Computed values

With r²SCAN+D3(BJ), we obtain for PdNb2S4Se2 (space group C2/m, no. 12) a unit-cell parameter a of 12.14 Å, a b of 3.301 Å, a c-axis lattice parameter of 9.953 Å, a ρ of 5.304 g/cm³, an average nearest-neighbor distance of 2.425 Å and an angle β between the conventional lattice vectors a and c of 114.8 degrees.
Calculations on Ge substituting for Sn in Ba4PbSn3O12 (space group Im-3m) (1 in 6) with r2SCAN yield a unit-cell parameter a of 8.288 Å, an average bond length at the dopant site (6 nearest neighbors) of 1.963 Å and a ΔV/V (per-atom volumes) of -1.861 %.
With HSE06, we obtain for MgLa2VO6 (space group R-3) a unit-cell parameter a of 5.559 Å, a c-axis lattice parameter of 13.24 Å, a ρ of 6.313 g/cm³, an average nearest-neighbor distance of 2.029 Å and a minimum nearest-neighbour distance of 1.920 Å.
Calculations on Hf3Co2NiSi3 (space group P3m1) with r2SCAN yield a unit-cell parameter a of 3.936 Å, a c-axis lattice parameter of 10.82 Å, a ρ of 9.107 g/cm³, an average nearest-neighbor distance of 2.435 Å and a minimum nearest-neighbour distance of 2.388 Å.
Calculations on an In dopant on a Ge site (In_Ge) in BaMnGa2Ge (space group P2/m, no. 10) (substitution level 1/6) with r2SCAN yield a unit-cell parameter a of 4.702 Å, a b of 4.744 Å, a c-axis lattice parameter of 4.742 Å, an average bond length at the dopant site (2 nearest neighbors) of 2.564 Å and a ΔV/V (per-atom volumes) of 1.630 %.
With HSE06, we obtain for an In dopant on a Cd site (In_Cd) in Fr2CdTe2 (space group Ibam, no. 72) (substitution level 1/6) a unit-cell parameter a of 8.148 Å, a b of 15.76 Å, a c-axis lattice parameter of 7.594 Å, an average bond length at the dopant site (4 nearest neighbors) of 3.014 Å and a ΔV/V (per-atom volumes) of 0.845 %.
Calculations on Bi substituting for As (site 3 of 5) in Ga6PAs5 (space group Pm) (1 in 10) with r2SCAN yield a unit-cell parameter a of 6.966 Å, a b of 4.022 Å, a c-axis lattice parameter of 9.838 Å, an average bond length at the dopant site (4 nearest neighbors) of 2.622 Å and a ΔV/V (per-atom volumes) of 2.930 %.
Calculations on Cu2SiTe3 (space group Cc) with r2SCAN yield a unit-cell parameter a of 7.227 Å, a b of 12.60 Å and a c-axis lattice parameter of 7.245 Å.
Calculations on a Bi dopant on a Ge site (Bi_Ge) (site 3 of 3) in Sn2Ge3Te5 (space group R3m, no. 160) (16.7% Bi doping) with r²SCAN+rVV10 yield a unit-cell parameter a of 4.255 Å, a c-axis lattice parameter of 56.40 Å, an average bond length at the dopant site (3 nearest neighbors) of 3.121 Å and a ΔV/V (per-atom volumes) of 1.405 %.
Calculations on BaBi2O6 (space group P-31m, no. 162) with r2SCAN yield a unit-cell parameter a of 5.619 Å, a c-axis lattice parameter of 5.770 Å, a ρ of 6.855 g/cm³, an average nearest-neighbor distance of 2.188 Å and an average distance d_avg from Ba to the 6 nearest atoms of 2.727 Å. In the lab, it shows a = 5.576, c = 5.789 Å (powder XRD).
Calculations on an Al dopant on a Ge site (Al_Ge) (site 2 of 7) in Sn3Ge7Si6 (space group Cm, no. 8) (substitution level 1/14) with r2SCAN yield a unit-cell parameter a of 26.92 Å, a b of 4.032 Å, a c-axis lattice parameter of 7.062 Å, an average bond length at the dopant site (4 nearest neighbors) of 2.562 Å and a ΔV/V (per-atom volumes) of 0.075 %.
With r2SCAN, we obtain for a Cd dopant on an In site (Cd_In) (site 4 of 5) in Ag9In5 (space group P3m1, no. 156) (6.67% Cd doping) a unit-cell parameter a of 3.039 Å, a c-axis lattice parameter of 35.48 Å, an average bond length at the dopant site (6 nearest neighbors) of 3.148 Å and a ΔV/V (per-atom volumes) of 0.051 %.
Calculations on a Zn dopant on an Al site (Zn_Al) (next to 8 Al and 4 Mg) in MgAl2 (space group Fddd, no. 70) (substitution level 1/16) with r2SCAN yield a unit-cell parameter a of 5.867 Å, a b of 5.867 Å, a c-axis lattice parameter of 24.78 Å, an average bond length at the dopant site (12 nearest neighbors) of 2.906 Å and a ΔV/V (per-atom volumes) of -0.384 %.
With r2SCAN, we obtain for Mo substituting for V in BiVO4 (space group Pnna) (1 in 8) a unit-cell parameter a of 5.718 Å, a b of 11.18 Å, a c-axis lattice parameter of 4.882 Å, an average bond length at the dopant site (4 nearest neighbors) of 1.844 Å and a ΔV/V (per-atom volumes) of 0.286 %.
Calculations on AcCN2F (space group P21/m, no. 11) with HSE06 yield a unit-cell parameter a of 5.477 Å, a b of 4.138 Å and a c-axis lattice parameter of 6.677 Å.
With r2SCAN, we obtain for a Ta dopant on a W site (Ta_W) in WAlO4 (space group Cmmm, no. 65) (substitution level 1/4) a unit-cell parameter a of 6.343 Å, a b of 6.601 Å, a c-axis lattice parameter of 2.869 Å, an average bond length at the dopant site (6 nearest neighbors) of 1.990 Å and a ΔV/V (per-atom volumes) of 1.133 %.